First-principles data

Compound & Symmetry & System & Functional & Remark & Average volume per atom [Å3/atom] & expt. \\
\hline
Ti5WCo4 & #123 & - & EAM (force field) & - & 15 & - \\
AgCuHgGeTe4 & #5 & C2 site ordering & GGA-PBEsol & - & 30 & - \\
TaRuCoGa & #216 & - & DFT-LDA & - & 13 & - \\
Y2GeCl2 & #166 & - & DFT-LDA & - & 24 & - \\
Co2ZrSi2 & #139 & uniaxial strain ε = -1% along [100] & PET-OMat-S (machine-learned potential) & - & 14 & - \\
Ag2CuIn4 & #12 & under 2 GPa & GGA-PBEsol & - & 20 & - \\
C22H12N2O2S & #2 & under 2 GPa & SevenNet-l3i5+D3(BJ) (machine-learned potential) & doubtful: it relaxed to a cell whose proportions differ from the given one's by over 8% & 8 & C22H12N2O2S (P-1) at ambient pressure: volume = 10.21 Å³/atom (173 K, diffraction) \\
VPd4Au3 & #69 & - & r2SCAN meta-GGA & - & 16 & - \\
Cu5Al6 & #71 & - & r2SCAN+rVV10 & - & 14 & - \\
Sc3SiS2 & #71 & +0.5% equibiaxial strain in (001) & GGA-PBEsol & - & 18 & - \\
ScSi & #62 & - & r2SCAN-L & - & 18 & - \\
PdPtCu2O4 & P2/m & -1% uniaxial strain along [001] & MACE-MPA-0 (machine-learned potential) & - & 11 & - \\
CaAgBi & #186 & - & vdW-DF3-opt2 & - & 26 & - \\
Ba2Mn2Rh2As3P & #5 & under 4.5 GPa & r2SCAN meta-GGA & - & 19 & - \\
Hg4SnSe2Te3 & #166 & - & optPBE-vdW & - & 28 & - \\
RbKCl2F12 & #148 & -1% equibiaxial strain in (11-20) & GGA-PBEsol & - & 15 & - \\
WAs & #62 & - & CHGNet 0.3.0 (machine-learned potential) & - & 17 & - \\
CaLa3Se4 & #65 & - & SevenNet-0 (machine-learned potential) & - & 28 & - \\
SrCuBi & #187 & - & WC & - & 27 & - \\
Cu2CdGeSe2Te2 & #5 & -1.6% equibiaxial strain in (010) & r2SCAN meta-GGA & - & 25 & - \\
Sc6PtSe2 & P-62m & - & r2SCAN+SOC & - & 20 & - \\
C7H10O5 & #4 & under 1 GPa & PET-MAD-S 1.6+D3(BJ) (machine-learned potential) & - & 8 & C7H10O5 (P21) at ambient pressure: volume = 9.03 Å³/atom (100 K, diffraction) \\
Ba4AgAu2Bi & #160 & ordered R3m structure with 25% unlike-atom pairs & PET-OMat-S (machine-learned potential) & - & 36 & - \\
Ti4Mo3 & #8 & -2% equibiaxial strain in (010) & PET-MAD-S 1.6 (machine-learned potential) & - & 16 & - \\